First-principles data

| compound | space group | system | method | remark | result | measured |
|---|---|---|---|---|---|---|
| ZrMoN2 | R-3m | -0.75% biaxial strain in the (10-10) plane | DFT-PBE | doubtful | total energy per atom referenced to zero strain 1.584 meV/atom | - |
| hexagonal-diamond Ge | P63/mmc | started as lonsdaleite | GFN1-xTB (tight binding) | - | elastic stiffness constant C44 26.75 GPa; E − E(P63/mmc) 1.62 meV/atom; Poisson's ratio (Voigt–Reuss–Hill average) 0.307; empirically predicted hardness HV 4.677 GPa; vL (polycrystal) 4.739 km/s; transverse elastic wave velocity in the polycrystal 2.500 km/s | Ge (Fd-3m): Poisson's ratio = 0.278 (close to -s12/s11, cube-axis value), Knoop hardness = 7.65 GPa, longitudinal speed of sound = 5.18 km/s (293 K), transverse speed of sound = 3.1 km/s (293 K) |
| orthorhombic TaVN2 | Pmm2 | - | DFT (r2SCAN) | - | density ρ 11.05 g cm⁻³; average nearest-neighbor distance 2.141 Å; unit-cell edge length a 2.781 Å; b-axis lattice constant 2.862 Å; c-axis lattice parameter 4.908 Å; average distance from the Ta site to its 6 nearest neighbors 2.171 Å | - |
| monoclinic In4AlN5 | C2/m | -1% isotropic strain within the (001) plane | DFT-PBEsol | - | unit-cell edge length a 10.57 Å; b-axis lattice constant 3.173 Å; c-axis lattice parameter 7.911 Å; density ρ 7.952 g cm⁻³; average nearest-neighbor distance 2.200 Å; shortest Al nearest-neighbour distance 2.134 Å | - |
| tetragonal HfWTi2O8 | P-4m2 | +2% isotropic strain within the (110) plane | DFT-PBEsol | doubtful | density of states within about 0.4 eV of the Fermi energy 0.448 states/eV per atom; degree of spin polarisation around EF 45.79 % | - |
| C15 HfW2 | Fd-3m | - | DFT-PBE | - | V/N 18.4 A^3/atom | volume = 18.08 Å³/atom (diffraction) |
| monoclinic Ti2ZrMoC4 | C2/m | +2.25% isotropic strain within the (001) plane | DFT (r2SCAN) | - | density of states within about 0.2 eV of the Fermi energy 0.338 states/eV per atom; total energy per atom referenced to zero strain 19.26 meV/atom; mean in-plane stress (negative in compression) 12.19 GPa | - |
| orthorhombic zirconium titanate | Pmn2_1 | under biaxial strain of +2% in the (001) plane, other dimensions fixed | DFT-PBE | - | calculated Eg^dir 3.138 eV | unstrained ZrTiO4 (alloy, Pbcn): band gap = 3.65 eV (diffuse reflectance at room temperature) |
| cubic rubidium triiodoplumbate | Pm-3m | - | WC | - | harmonic average of the effective mass of holes over crystal directions 0.132 m0 | - |
| orthorhombic Sn2CSi5 | Cmm2 | - | PET-OMAD-S (machine-learned potential) | - | modulus of rigidity (Hill average) 43.84 GPa; VRH Young's modulus 112.7 GPa; Poisson's ratio (Voigt–Reuss–Hill average) 0.285; empirically predicted hardness HV 6.619 GPa; vL (polycrystal) 6.030 km/s; transverse elastic wave velocity in the polycrystal 3.307 km/s | - |
| cubic caesium manganese fluoride | Pm-3m | - | SCAN | doubtful: it includes the strain energy of another functional's geometry | formation energy -2.99 eV per atom | - |
| SnMgSiGeN4 | Cm | +2% biaxial strain in the (001) plane | mBJ | doubtful | harmonic average of the effective mass of holes over crystal directions 0.750 m0 | - |
| Zn2SSe | P3m1 | -2.25% uniaxial strain along [0001] | DFT-PBEsol | without LO-TO splitting | ω_max(Γ) 313 1/cm | - |
| tetragonal RbLaZr2O6 | P4/mmm | - | SevenNet-l3i5 (machine-learned potential) | - | elastic stiffness constant C44 63.48 GPa; Poisson's ratio (Voigt–Reuss–Hill average) 0.279; vL (polycrystal) 6.766 km/s; transverse elastic wave velocity in the polycrystal 3.747 km/s; Debye temperature derived from elastic moduli 506.9 K | - |
| rhombohedral NiHfO3 | R-3 | - | DFT-PBE | - | V/N 11.4 A^3/atom | - |
| β-Ge3N4 | P63/m | +0.5% biaxial strain in the (0001) plane | DFT-PBE | - | V/N 13.0 A^3/atom | - |
| rhombohedral Ag2I3 | R-3c | 8 GPa | GFN1-xTB (tight binding) | - | density of states within about 0.2 eV of the Fermi energy 0.652 states/eV per atom | - |
| rhombohedral NiCuAl2 | R3m | - | PET-OMat-S (machine-learned potential) | - | lowest zone-center optical phonon frequency (negative if imaginary) 91.34 1/cm | - |
| trigonal TiNbAlC | P-3m1 | -4.5% strain along the [0001] axis, no transverse cell relaxation | DFT (r2SCAN) | - | density of states within about 0.4 eV of the Fermi energy 0.332 states/eV per atom; total energy per atom referenced to zero strain 29.08 meV/atom; stress along the uniaxial loading direction (positive for tension) -14.95 GPa | - |
| rhombohedral Hf2Zr2Ti3N7 | R3m | +0.75% isotropic strain within the (0001) plane | DFT (LDA) | - | calculated band-gap energy 0.00 eV | - |
| orthorhombic Na4SSe | Amm2 | - | SevenNet-l3i5 (machine-learned potential) | - | V/N 22.3 A^3/atom | - |
| orthorhombic Ir2NiCuAl4 | Cmmm | +2.4% axial strain in the [010] direction | DFT-PBE | - | density of states within about 0.2 eV of the Fermi energy 0.337 states/eV per atom; total energy per atom referenced to zero strain 2.457 meV/atom; stress along the uniaxial loading direction (positive for tension) 2.200 GPa | - |
| orthorhombic Cu3AsS4 | - | -1% isotropic strain within the (001) plane | PET-OMat-S (machine-learned potential) | - | total energy per atom referenced to zero strain 1.724 meV/atom; mean in-plane stress (negative in compression) -1.469 GPa | - |
| orthorhombic Sc5Cr2In4 | Pbam | - | DFT-PBE | - | V/N 21.2 A^3/atom | - |
| gallium monoselenide | - | two-dimensional crystal | vdW-DF-cx | - | ionization potential (IP) 5.81 eV | - |
| CdZn2SSe2 | P3m1 | - | DFT (r2SCAN) | - | formation energy -0.84 eV per atom | - |
| orthorhombic Hg3SeTe2 | Imm2 | - | TPSS | - | V/N 34.6 A^3/atom | - |
| rhombohedral B6N5P | R3 | - | revPBE | - | effective mass of electrons 0.42 m0 | - |
| cubic zirconium(IV) silicate | F-43m | - | DFT (r2SCAN) | - | lowest zone-center optical phonon frequency (negative if imaginary) 41.40 1/cm | - |
| tetragonal Ga2PAs | P-4m2 | under biaxial strain of +1% in the (100) plane, other dimensions fixed | DFT-PBE | - | harmonic average of the effective mass of holes over crystal directions 0.096 m0; total energy per atom referenced to zero strain 2.313 meV/atom; mean in-plane stress (negative in compression) 1.663 GPa | - |
| GeBi2SeTe3 | - | two-dimensional crystal | PW91 | - | calculated band-gap energy 0.18 eV | - |
| tetragonal Fe6CoPt | P4/mmm | - | DFT-PBE | - | unit-cell edge length a 4.111 Å; c-axis lattice parameter 5.829 Å; density ρ 9.928 g cm⁻³; average nearest-neighbor distance 2.499 Å; shortest Co nearest-neighbour distance 2.477 Å; longest Co–X distance (X = first-shell neighbor) 2.477 Å | - |